Calculated properties

Task: estimate the r2SCAN+D3(BJ) result for MgSnO2 (P4mm).
Answer: volume 17.2 Å³ per atom

Q: What does MACE-MPA-0 (machine-learned potential) give for VMg14Na (No. 187)?
A: The volume is 22.8 Å³ per atom.

Q: What does PBEsol give for Al2S3 (Cc)?
A: The volume is 21.2 Å³ per atom.

Q: What does rigid-ion Morse (force field) give for MgZn3O4 (Cm) (P3m1 order)?
A: The volume is 11.7 Å³ per atom.

Task: estimate the PBEsol result for NbTaC (No. 156) (-0.75% isotropic strain within the (0001) plane).
Answer: volume 13.6 Å³ per atom

Q: What does PET-MAD-S 1.6 (machine-learned potential) give for Cu4InGe (P-6m2)?
A: The volume is 14.1 Å³ per atom.

Task: estimate the PET-OMat-S (machine-learned potential) result for Li6NI3 (I4/m).
Answer: volume 21.7 Å³ per atom

In the lab, La2O3 (Ia-3) shows a volume of 18.62 Å³/atom (diffraction).
Task: estimate the LAK result for hexagonal La2O3 (No. 164).
Answer: volume 17.0 Å³ per atom

Q: What does PBE give for TaNb3Sb4 (Pmm2)?
A: The volume is 21.4 Å³ per atom.

Task: estimate the MACE-MPA-0 (machine-learned potential) result for InScN2 (No. 156).
Answer: volume 15.2 Å³ per atom

Task: estimate the LDA result for TaNbN2 (Imm2) (+3% biaxial strain in the (001) plane).
Answer: volume 11.0 Å³ per atom

Task: estimate the PBE result for TaCrN2 (No. 123) ((110)-layered antiferromagnetic order).
Answer: volume 10.0 Å³ per atom